Computed values

According to r2SCAN meta-GGA, 33R-SiC [R3m] (+2.4% biaxial strain in the (10-10) plane) has a cell length c of 85.06 Å, a density ρ of 3.096 g/cm3, a mean nearest-neighbour distance of 1.892 Å, a shortest Si nearest-neighbour distance of 1.891 Å, a largest Si–ligand distance in the first coordination shell of 1.934 Å and a strain component in the direction normal to (10-10) of -0.672 %. Experimentally, unstrained SiC (33R, R3m) has a = 3.073, c = 82.96 Å. Experimentally, unstrained SiC (phase not stated) has a density of 3.21 g/cm³ (pore-free).

At the r2SCAN meta-GGA level, iridium tin boride (Ir$_{2}$SnB$_{2}$) [I4/mmm] (remark: doubtful) shows a cell length c of 12.06 Å.

According to r2SCAN meta-GGA, RhNiCu3Al5 [P4mm] (+1% biaxial strain in the (100) plane) has a cell length c of 14.58 Å, a density ρ of 6.310 g/cm3, a mean nearest-neighbour distance of 2.542 Å, a shortest Al nearest-neighbour distance of 2.484 Å, a largest Al–ligand distance in the first coordination shell of 3.001 Å and a strain component in the direction normal to (100) of -1.432 %.

According to r2SCAN meta-GGA, intermetallic UIrGa$_{5}$ [P4/mmm] (+1.5% uniaxial strain along [100]) has a cell length c of 6.640 Å, a density ρ of 10.33 g/cm3, a mean nearest-neighbour distance of 2.657 Å, a shortest U nearest-neighbour distance of 2.924 Å, a largest U–ligand distance in the first coordination shell of 3.320 Å and an average transverse strain of -0.279 %. In experiments on unstrained UIrGa5 (P4/mmm), a = 4.317, c = 6.745 Å.